crystal & space group & system & theory & atomic volume [A^3/atom] & experimental value \\
\hline
rhombohedral ordered Sc0.5Ga0.5N & #166 & +2% uniaxial strain along [0001] & PET-OMat-S+D3(BJ) (machine-learned potential) & 10.5 & - \\
tetragonal Al2GeSe & #122 & +3% biaxial strain in the (001) plane & DFT (LDA) & 23.8 & - \\
cubic perovskite MgCsCl3 & #221 & - & rev-vdW-DF2 & 26.6 & - \\
trigonal Ga2InPSb2 & #156 & - & DFT-r2SCAN & 27.9 & - \\
orthorhombic Ag3Au & #25 & - & PET-MAD-S 1.6 (machine-learned potential) & 17.6 & - \\
orthorhombic GaTi2 & #71 & - & DFT-r2SCAN & 16.1 & GaTi2 (P63/mmc): volume 16.15 Å³/atom (diffraction) \\
orthorhombic SnMn2S4 & #65 & - & PET-OMat-S (machine-learned potential) & 20.2 & - \\
trigonal Hg5Cd3S6Se2 & #156 & - & HISS & 26.1 & - \\